Crystal & Space group & System & experiment & Theory & Remark & Result \\
\hline
LaAl3O6 & P3m1 & - & - & GGA-PBEsol & doubtful & orientationally averaged effective hole mass (harmonic average) 1.499 m₀ \\
monoclinic Ga$_2$NAs & Cm & (001)-plane biaxial strain: +1% & - & MACE-MPA-0 (machine-learned potential) & - & total energy per atom referenced to zero strain 0.996 meV per atom; average of the two in-plane principal stresses (tension taken as positive) 0.923 GPa \\
rhombohedral MgSiO$_3$ & R3c & - & MgSiO3 (Pbca): volume = 10.42 Å³/atom (diffraction) & MACE-MPA-0 (machine-learned potential) & - & atomic volume 8.7 Å³/atom \\
triclinic AlMnO$_3$ & P-1 & +2.4% biaxial strain parallel to (001), zero out-of-plane strain & - & MACE-MPA-0 (machine-learned potential) & - & total energy per atom referenced to zero strain 15.24 meV per atom; average of the two in-plane principal stresses (tension taken as positive) 9.786 GPa \\
tetragonal Zr$_2$NbCN$_2$ & I4mm & - & - & GGA-PBEsol & doubtful: it includes the strain energy of another functional's geometry & formation energy from the elements -1.40 eV atom⁻¹ \\
trigonal Fe$_2$N$_3$ & P-3m1 & - & - & GGA-PBEsol & - & density of states N(E) averaged over approximately E$_F$ ± 0.2 eV 0.413 states/eV per atom; spin polarization ratio near the Fermi energy 39.32 %; Voigt–Reuss–Hill shear modulus 137.8 GPa; E$_{VRH}$ 347.6 GPa; elastic stiffness c11 396.8 GPa; elastic stiffness c12 128.7 GPa \\
triclinic Sn$_2$Sb$_2$Te$_5$ & P-1 & P-1 ordering, 39% unlike pairs & - & GGA-PBEsol & - & atomic volume 32.4 Å³/atom \\
orthorhombic TiHfN & Pmn2$_1$ & uniaxial strain ∥ [010]: +1.6% & - & r2SCAN meta-GGA & - & distance from nitrogen to the furthest atom in its first coordination sphere 2.230 Å; mean transverse strain ε$_{trans}$ -0.646 % \\
SnS$_2$ & - & two-dimensional (2D) nanosheet & - & HSEsol & - & VBM depth below vacuum 7.44 eV \\
cubic Nb & Im-3m & external pressure of 10 GPa & Nb (Im-3m) at ambient pressure: volume = 18.56 Å³/atom (diffraction) & GGA-PBE & - & atomic volume 17.1 Å³/atom \\
S3TeVW & P3m1, trigonal & - & - & r2SCAN meta-GGA & - & magnetization M 0.15 Bohr magnetons per atom \\
tetragonal InTe & I4/mcm & +4.5% shear strain between [001] and [100] & - & r2SCAN meta-GGA & - & total energy per atom referenced to zero strain 2.837 meV per atom; shear stress 0.607 GPa \\